First-principles data

Q: What does r2SCAN give for a neutral Zn vacancy in MgZn7Se8 (F-43m)?
A: The vacancy-induced change in total magnetic moment is 1.41 μB.

Task: estimate the PBEsol result for AuLa4 (I4/m).
Answer: G 17 GPa and elastic modulus (E) 43 GPa

Task: estimate the band alignment (HSE06, as a correction to r2SCAN+rVV10) result for foordite tin niobate(100) surface (against: water).
Answer: HSE06 driving force for photocatalytic H₂ evolution at pH 7 1.01 eV, OER driving force of photogenerated holes at pH 7 from HSE06 0.22 eV and min(HER margin, OER margin) at pH = 7 from HSE06 0.22 eV

Task: estimate the r2SCAN result for Zn2PtGd(010) surface (Cmcm).
Answer: work function Φ 2.91 eV

Q: What does r2SCAN give for B2 rhodium aluminide(210) surface?
A: The work function Φ is 4.26 eV.

Task: estimate the r2SCAN result for Lu2CSe (P63/mmc).
Answer: ΔE_f -1.40 eV atom⁻¹

Task: estimate the HSE06 result for GaCdON (Pca21).
Answer: calculated direct band gap 1.67 eV, calculated E_g (with SOC) 1.66 eV, mass density 6.56 g/cm³ and formation energy with respect to competing phases 114 meV atom⁻¹

Q: What does r2SCAN+rVV10 give for the (110) surface of K2WO4 (potassium wolframate) (C2/m)?
A: The γ_surf is 0.42 J/m2.

Task: estimate the the study of a defect (r2SCAN, against HSE06's band edges) result for H_i in In4GeS4 (Pa-3).
Answer: ΔE_f of the defect at midgap under optimal growth conditions for its formation 0.68 eV

Task: estimate the r2SCAN result for SnFe5(0001) surface (P-3m1).
Answer: work function Φ 4.57 eV

Q: What does r2SCAN+D4 give for ordered SbTe0.5S2.5(010) surface (Cmcm) (remark: perhaps lowered by a distortion)?
A: The γ_surf is 0.13 J/m2.

Q: What does r2SCAN+U give for Fe7Ba7F34 (C2/m)?
A: The ΔE_f is -3.37 eV atom⁻¹.

Task: estimate the r2SCAN result for He_i in ordered W0.25Mo0.75 (Fm-3m).
Answer: partial atomic volume of a single added He atom 6.1 Å^3 and difference in total cell magnetic moment (with minus without one interstitial He atom) 0.00 μB

Q: What does evGW0 from r2SCAN give for zinc-blende gallium(III) arsenide?
A: The smallest direct gap from eigenvalue self-consistent GW0 is 1.52 eV.
Experimentally, GaAs (F-43m) has a band gap of 1.42 eV (zincblende, 300 K, spectroscopic ellipsometry).

Q: What does r2SCAN+U+rVV10 give for the (100) surface of alabandite (manganese monosulfide)?
A: The IP is 5.15 eV.

Q: What does HSE06 give for CrMg14CaO16 (Pmmm)?
A: The volume is 9.7 Å³ per atom.

Task: estimate the r2SCAN result for Zr8BN7 (Fm-3m).
Answer: magnetic moment 0.00 Bohr magnetons per atom

Q: What does r2SCAN give for CoPr3C4(100) surface (C2/m) (spin-restricted)?
A: The γ_surf is 1.28 J/m2.

Task: estimate the r2SCAN result for Nb5Ta6 (C2/m).
Answer: volume 18.0 Å³ per atom

Task: estimate the r2SCAN+rVV10 result for RhSc3O6(0001) surface (R-3).
Answer: electron affinity at the semilocal level 2.62 eV and E_vac − E_VBM (semilocal DFT) 4.90 eV

Task: estimate the r2SCAN+rVV10 result for Rh3SbTe (Cmcm).
Answer: ΔE_f -0.38 eV atom⁻¹

Q: What does r2SCAN give for Ga2Co15Sm2(0001) surface (R-3m)?
A: The γ_surf is 1.92 J/m2.

Task: estimate the r2SCAN result for the (001) surface of YSi2 (yttrium disilicide) (Cmcm).
Answer: work function Φ 3.13 eV
Experiment gives YSi2 (phase not stated) a work function of 3 eV.

Task: estimate the r2SCAN result for the (111) surface of Sr2LaSbO6 (P21/c).
Answer: γ_surf 1.04 J/m2

Task: estimate the G0W0@HSE06 result for SnIn8Mg7Se16S4 (P3m1) (start: HSE06, carriers: holes).
Answer: G₀W₀ quasiparticle hole mass in the direction of smallest mass 0.57 m₀, hole mass m_h at the G_0W_0 level (max. over directions) 42.48 m₀, assured G0W0 hole DOS effective mass 1.31 m₀, hole complexity factor (G0W0) 1.9 and assured Fermi surface complexity factor for holes from G0W0 1.9

Task: estimate the r2SCAN result for Mn3B2 (P4/mbm).
Answer: magnetic moment 1.12 Bohr magnetons per atom

Q: What does r2SCAN give for Rh2CsAs2 (I4/mmm)?
A: The volume is 24.0 Å³ per atom.

Q: What does r2SCAN give for Mo3Ta3N4 (P4mm)?
A: The compression modulus is 331 GPa.

Task: estimate the r2SCAN+rVV10 result for the (110) surface of Ac3AlSe6 (Cmc21).
Answer: γ_surf 0.62 J/m2

Q: What does r2SCAN give for the (110) surface of Nb6IrAu (Pm-3)?
A: The γ_surf is 2.77 J/m2.

Task: estimate the r2SCAN+rVV10 result for Na2AgAl3P6S18(001) surface (C2).
Answer: IP 6.24 eV

Q: What does r2SCAN+rVV10 give for La5CaSe8 (I-4)?
A: The ΔE_f is -2.33 eV atom⁻¹.